Calculated properties

24R-SiC [R3m], at 16 GPa by PET-OMat-S+D3(BJ) (machine-learned potential) => mean atomic volume 10 Å3/atom [experiment: SiC (24-layer polytype, R3m) at ambient pressure: volume 10.37 Å³/atom (diffraction)]
Ba2LaTaO6 [C2/m], +2% biaxial strain in the (001) plane by PET-OMAD-S (machine-learned potential) => energy relative to the unstrained structure 5.623 meV/atom, avg. in-plane stress (+ = tension) 2.785 GPa
Pt2NiCuAl4 [Amm2], +3% shear strain between [001] and [010] by PBE => computed band gap 0.0 eV
Cu3Au-type TiPt3 by PBEsol => formation enthalpy -0.9 eV/atom
B2 RuAl by r²SCAN => mean atomic volume 13 Å3/atom [experiment: volume 13.39 Å³/atom (diffraction)]
MoAsF [R3m], +2.25% uniaxial strain along [1-100] by rVV10 (remark: doubtful) => average electron effective mass 1.14 m_e
TaWN2 [P-3m1] by PW91 (remark: doubtful: it includes the strain energy of another functional's geometry) => formation enthalpy -0.8 eV/atom
Pb2HfTiO6 [I4mm] by PBE (remark: doubtful) => average electron effective mass 0.91 m_e
In3AlB2N6 [Amm2] by r²SCAN => computed band gap 0.0 eV
BeIn2P2S [P-6m2] by SevenNet-0 (machine-learned potential) => mean atomic volume 23 Å3/atom
In2Al2P3As [R3m], -3.6% biaxial strain in the (0001) plane, other dimensions held by GFN1-xTB (tight binding) => energy relative to the unstrained structure 33.42 meV/atom, avg. in-plane stress (+ = tension) -6.823 GPa
As2Sb2SeTe5 [Cm] by PBEsol => average distance from the As site to its 6 nearest neighbors 2.922 Å
Zn2SnSiO6 [R3], +2% biaxial strain in the (0001) plane by optB88-vdW => reciprocal of the direction-averaged inverse hole effective mass 2.829 m_e
ZnNS3 [C2/m] by PBE+D3(BJ) (remark: doubtful) => near-Fermi-level density of states (DOS, window half-width ≈ 0.2 eV) 0.146 states/eV per atom
KLi6BiO6 [R-3m], +1.5% uniaxial strain along [1-100], other dimensions held by PBE => energy relative to the unstrained structure 0.795 meV/atom, applied uniaxial stress (σ > 0 for tension) 2.009 GPa
MoCrSi2 [P21], +1.6% biaxial strain in the (100) plane by TPSS => near-Fermi-level density of states (DOS, window half-width ≈ 0.2 eV) 0.922 states/eV per atom